Computed values

Task: estimate the HSE06 hybrid DFT result for triclinic W3NbMo2Ru3Ni3 (P-1, #2) (remark: doubtful: the average over energy may be far from the value at the Fermi level itself, and can even change the other way).
Answer: DOS near EF (about ±0.4 eV) 0.462 states/eV per atom

Q: What does LDA (VWN) give for rhombohedral Cu3Te2 (R32, #155)?
A: The DOS near EF (about ±0.2 eV) is 0.650 states/eV per atom.

Task: estimate the HSE06 hybrid DFT result for tetragonal HfCdGa2 (P4/mmm, #123) (remark: without LO-TO splitting).
Answer: ω_max(Γ) 195 cm^-1

Task: estimate the DFT (PBEsol) result for L10 AuCu (P4/mmm, #123) (under uniaxial strain of -2% in the [100] direction) (remark: doubtful).
Answer: E_strained − E_unstrained 2.949 meV per atom

Task: estimate the DFT (PBEsol) result for orthorhombic TeO2 (Ima2, #46).
Answer: volume per atom 16.4 Å³/atom
When TeO2 (P41212) is measured, the volume is 14.66 Å³/atom (diffraction).

Task: estimate the SevenNet-l3i5 (machine-learned potential) result for tetragonal ScNi2Si2 (I4/mmm, #139) (remark: without LO-TO splitting).
Answer: ω_max(Γ) 466 cm^-1

Task: estimate the rVV10 result for monoclinic HfSnS2Se2 (Cm, #8) (remark: doubtful: it relaxed to a cell whose proportions differ from the given one's by over 8%).
Answer: DOS near EF (about ±0.4 eV) 0.265 states/eV per atom and highest zone-center phonon frequency of the computed cell 303.6 cm^-1

Q: What does DFT-LDA give for ZrNbGe (P4/nmm)?
A: The computed band gap is 0.00 eV.

Q: What does r2SCAN meta-GGA give for trigonal ordered Sn0.5Ge1.5C (P3m1, #156) (pressurized to 2.5 GPa)?
A: The DOS near EF (about ±0.2 eV) is 0.123 states/eV per atom.

Q: What does DFT (PBEsol) give for rhombohedral CsScSe2 (R-3m, #166) (remark: without LO-TO splitting)?
A: The ω_max(Γ) is 267 cm^-1.

Q: What does r2SCAN meta-GGA give for ZrTa3Ga2 (Fmm2)?
A: The intrinsic resistivity at 300 K is 43.7 μΩ cm.

Task: estimate the DFT-LDA result for monoclinic Ti2TaSi3 (P2/m, #10) (remark: doubtful: it includes the strain energy of another functional's geometry).
Answer: ΔHf -0.46 eV per atom